Compound	Symmetry	Case	Theory	Remark	Result	observed
monoclinic Sr2CrNbO6	C2/m	+3% strain along [010], no Poisson relaxation	r2SCAN+rVV10	not the ground state	net spin moment 0.30 μB per atom	-
orthorhombic Sr2Sc2InGa	Imma	-	PET-MAD-S 1.6 (machine-learned potential)	-	polycrystalline shear modulus in the Voigt-Reuss-Hill approximation 21.98 GPa; E_VRH 56.06 GPa; Γ-point frequency of the computational cell's topmost phonon branch 251.3 1/cm; ΔH_mix relative to SrScIn (P4/nmm) and SrScGa (P4/nmm) 15.05 meV atom⁻¹; Poisson's ratio (Voigt–Reuss–Hill average) 0.275; vL (polycrystal) 4.152 km s⁻¹	-
orthorhombic Ba3Sn2O7	Cmmm	-	DD-r2SCANH	-	computed smallest valence-to-conduction band gap at the same k-point 4.684 eV	-
tetragonal CdZnSnSe4	I-4	-	MACE-MPA-0 (machine-learned potential)	without LO-TO splitting	ω_max(Γ) 211 1/cm	-
HfZrZn2	P4/mmm	-	HISS	-	computed bandgap 0.00 eV	-
hexagonal TiNb2N3	P63/mmc	-	DFT-PBEsol	-	electrical resistivity at 300 K 25.3 uOhm cm	-
tetragonal LaZrAs	P4/nmm	-	PET-MAD-S 1.6 (machine-learned potential)	without LO-TO splitting	ω_max(Γ) 229 1/cm	-
monoclinic gallium niobate (GaNbO4)	C2/m	+3% biaxial strain parallel to (010)	hybrid DFT (HSE06)	-	computed smallest valence-to-conduction band gap at the same k-point 5.575 eV; strain energy Es 19.11 meV atom⁻¹; mean in-plane normal stress in the tension-positive convention 7.542 GPa	-
Pd2Ni4ZnCd5	I4/mmm	-	SevenNet-0 (machine-learned potential)	-	aggregate shear-wave velocity VS 1.638 km s⁻¹; Debye temperature derived from elastic moduli 221.8 K	-
orthorhombic SiSSe	Ima2	+1% biaxial strain parallel to (010)	B1WC	-	computed smallest valence-to-conduction band gap at the same k-point 3.840 eV	-
rhombohedral TiNbCN	R-3m	-	AM05	-	mean density of states in a window of roughly ±0.2 eV centred on EF 0.353 states/eV per atom	-
monoclinic AgAsCO	P21/m	-	r2SCAN+D3(BJ)	-	hole effective mass mh* harmonically averaged over directions 0.479 m_0	-
tetragonal KBa2PO	P4/mmm	-	MACE-MPA-0 (machine-learned potential)	-	formation energy -1.35 eV/atom	-
chalcopyrite AgAlSe2	I-42d	-	DFT-PBEsol	-	mean atomic volume 24.1 Å3/atom	volume 23.83 Å³/atom (diffraction)
Sc2InAl2N5	R-3m	-	hybrid DFT (HSE06)	-	electron effective mass m* 0.45 m_0	-
tetragonal Ba2CuAgN	P4/mmm	-	hybrid DFT (HSE06)	-	elastic stiffness c33 125.5 GPa; elastic stiffness c44 18.57 GPa; Poisson's ratio (Voigt–Reuss–Hill average) 0.281; vL (polycrystal) 3.626 km s⁻¹; aggregate shear-wave velocity VS 2.000 km s⁻¹; Debye temperature derived from elastic moduli 226.7 K	-
monoclinic SrSnNb2O8	C2/m	-	hybrid DFT (HSE06)	-	computed bandgap 5.74 eV	-
rhombohedral TaNbW2C3	R3m	-	SOGGA	-	computed bandgap 0.00 eV	-
orthorhombic InAlB2Sb4	Pmm2	-	hybrid DFT (HSE06)	doubtful: it includes the strain energy of another functional's geometry	formation energy 0.28 eV/atom	-
LiTiPdTl	F-43m	-	DFT-PBEsol	without LO-TO splitting	ω_max(Γ) 380 1/cm	-
tetragonal Ni2CuIn	P4/mmm	-	DFT (r2SCAN)	-	formation energy -0.06 eV/atom	-
orthorhombic BSeCl	Amm2	uniaxial [010] strain of -1%	HSE06+D3	-	minimum optical phonon frequency ω_min at the Γ point (imaginary modes negative) 60.14 1/cm	-
tetragonal Ta2Si3C4Ge	I-4m2	-4.5% biaxial strain parallel to (110)	MS-PBEl	doubtful	strain energy Es 41.29 meV atom⁻¹	-
orthorhombic chromium disilicide (CrSi2)	Fddd	(001)-plane biaxial strain: +3%, cell clamped out of plane	hybrid DFT (HSE06)	without LO-TO splitting	ω_max(Γ) 492 1/cm	unstrained CrSi2 (P6422): highest zone-centre phonon 456 cm⁻¹ (single crystal, 295 K, circularly polarised Raman)
trigonal ZrCo2P2	P-3m1	-	DFT (r2SCAN)	-	ab-plane electron-phonon resistivity at 300 K 42.15 uOhm cm; phonon contribution to the c-axis resistivity at 300 K 34.45 uOhm cm; λep 0.609; electronic mean free path ℓ at 300 K 2.994 nm	-
rhombohedral lead(II) sulfide (PbS)	R3m	-	hybrid DFT (HSE06)	-	mean atomic volume 32.1 Å3/atom	PbS (Fm-3m): volume 26.06 Å³/atom (250 K, diffraction)
LaGa2Ge2	I4/mmm	-	hybrid DFT (HSE06)	-	mean density of states in a window of roughly ±0.2 eV centred on EF 0.283 states/eV per atom	-
YTeO	Cmce	-	DFT-PBEsol	-	mean density of states in a window of roughly ±0.4 eV centred on EF 0.214 states/eV per atom; polycrystalline shear modulus in the Voigt-Reuss-Hill approximation 20.33 GPa; E_VRH 56.67 GPa; Poisson's ratio (Voigt–Reuss–Hill average) 0.394; vL (polycrystal) 4.261 km s⁻¹; aggregate shear-wave velocity VS 1.784 km s⁻¹	-
SrZn3Ag2	P6/mmm	on the lattice of SrAu3Ag2	AM05	-	mean density of states in a window of roughly ±0.2 eV centred on EF 0.474 states/eV per atom	-
tetragonal CuPdNi2Ge2	P4mm	-	DFT-PBEsol	-	minimum optical phonon frequency ω_min at the Γ point (imaginary modes negative) 76.49 1/cm	-
tetragonal ZnGa2SnAs4	I-42m	-	AM05+U	-	computed bandgap 0.23 eV	-
tetragonal ZnLa2	P4/mmm	-	DFT-PBEsol	-	formation energy -0.18 eV/atom	-